Computed values

Task: estimate the PBE+D3(BJ) result for a phosphorus substitutional on selenium (site 4 of 8) in NbW2MoSe8 (P3m1) (1-in-24 replacement).
Answer: a 3.316 angstrom, c lattice constant 25.20 angstrom, average distance from the impurity site to the 3 nearest atoms 2.420 angstrom and relative change in volume per atom -0.751 %

Task: estimate the HSE06 hybrid DFT result for an isolated sheet of moly disulfide.
Answer: CBM depth below vacuum 3.98 eV

Q: What does DFT (PBEsol) give for AgAuTe (Cmcm)?
A: The E_f is 0.07 eV atom⁻¹.

Task: estimate the r2SCAN meta-GGA result for a neutral nitrogen monovacancy (site 1 of 2) in HfTaN2 (Amm2) (36-atom supercell, referenced to the pure elements) (remark: doubtful: it includes the strain energy of another functional's geometry).
Answer: energy of formation 3.07 eV

Task: estimate the PET-OMAD-S (machine-learned potential) result for cubic caesium tin chloride (Pm-3m).
Answer: atomic volume 33.4 Å3/atom
In the lab, CsSnCl3 (Pm-3m) shows a volume of 33.35 Å³/atom (diffraction).

Task: estimate the PBE+D3(BJ) result for fcc copper.
Answer: density of electronic states g(E) within roughly 0.2 eV on either side of the Fermi level 0.296 states/eV per atom and average v_F 11.02 10⁵ m/s

Q: What does PET-OMat-S (machine-learned potential) give for SrCaTi2O6 (Fm-3m)?
A: The atomic volume is 12.0 Å3/atom.

Q: What does optB88-vdW give for MgHg3ZnTe5 (Imm2) (remark: doubtful: the gap is so narrow that the bands may be inverted)?
A: The hole conductivity effective mass (directional harmonic mean) is 0.075 m₀.